La2Fe3O7 (P2_1) was studied in DFT-HSE06, where its calculated band gap Eg equals 2.4 eV.

Within DFT-HSE06, TlSnF3 (Cc) is found to have a calculated band gap Eg of 3.8 eV.

FePdSnGeS4 (P2_1/c) was studied in r2SCAN+rVV10, where its calculated band gap Eg equals 0.7 eV.

Within DFT-HSE06, In3Al5As8 (P-4) is found to have a calculated band gap Eg of 1.9 eV.

HgZnAs2 (P4_2/m) was studied in DFT-HSE06, where its calculated band gap Eg equals 0.9 eV.

Within DFT-r2SCAN, CdFe2Te4 (Pmn21) is found to have a calculated band gap Eg of 0.7 eV.

Bi2RuO7 (Cmcm) was studied in r2SCAN+rVV10, where its calculated band gap Eg equals 0.0 eV.

Within r2SCAN+rVV10, SbAsTe2Se (C2/m) is found to have a calculated band gap Eg of 0.5 eV.

Within DFT-r2SCAN, LiCrN2 (I-42d) is found to have a calculated band gap Eg of 0.0 eV.

Cu2Se (C2/m) was studied in DFT-HSE06, where its calculated band gap Eg equals 0.7 eV. As measured, Cu2Se (phase not stated) has a band gap of 1.4 eV.

Co2GaB (Amm2) was studied in DFT-r2SCAN, where its calculated band gap Eg equals 0.0 eV.

Within DFT-HSE06, ScBe3AlC3 (R3m) is found to have a calculated band gap Eg of 1.2 eV.

Within DFT-HSE06, Sc2MoO5 (P4/m) is found to have a calculated band gap Eg of 1.5 eV.

Within HSE06 with spin-orbit coupling, Ba2Ta4Se3S5 (Pm) is found to have a calculated band gap Eg of 0.3 eV.

YCu2 (Imma) was studied in MS2, where its calculated band gap Eg equals 0.0 eV. As measured, it has a band gap of 0 eV (a metal, no gap).

Ti4Mn2O (Fd-3m) was studied in DFT-r2SCAN, where its calculated band gap Eg equals 0.0 eV.

MnPd4AlB2 (P-3m1) was studied in DFT-r2SCAN, where its calculated band gap Eg equals 0.0 eV.

SiTe3 (P41) was studied in DFT-r2SCAN, where its calculated band gap Eg equals 1.4 eV.

Within r2SCAN+rVV10, YSbSe4 (Pc) is found to have a calculated band gap Eg of 0.7 eV.

GaNbWS5 (P1) was studied in r2SCAN+rVV10, where its calculated band gap Eg equals 0.6 eV.

LaTaCuSi (Pmma) was studied in DFT-r2SCAN, where its calculated band gap Eg equals 0.0 eV.

Within DFT-HSE06, FeAsTe (P2_12_12) is found to have a calculated band gap Eg of 1.4 eV.

Within DFT-r2SCAN, Fe3Ag (Pm-3m) is found to have a calculated band gap Eg of 0.0 eV.

Within DFT-r2SCAN, InGe2 (I41/amd) is found to have a calculated band gap Eg of 0.0 eV.

BaZnAs2O5 (C2/c) was studied in DFT-r2SCAN, where its calculated band gap Eg equals 3.1 eV.

Within DFT-r2SCAN, Ta2ON2 (P-4m2) is found to have a calculated band gap Eg of 0.0 eV.

PmP2O6Br (P-1) was studied in r2SCAN+rVV10 (remark: 4f levels left out), where its calculated band gap Eg equals 4.8 eV.

KNaMoO2F4 (P4/nmm) was studied in r2SCAN+rVV10, where its calculated band gap Eg equals 2.0 eV.

Within DFT-r2SCAN, BaAl2O3(TeO3) (P-1) is found to have a calculated band gap Eg of 3.1 eV.

Within DFT-r2SCAN, Ag3Sn6As (Pmc2_1) is found to have a calculated band gap Eg of 0.0 eV.

Within r2SCAN+rVV10, TiTaBi2 (P21/m) is found to have a calculated band gap Eg of 0.0 eV.

Within DFT-PBEsol, In5Si2 (Cmcm) is found to have a calculated band gap Eg of 0.0 eV.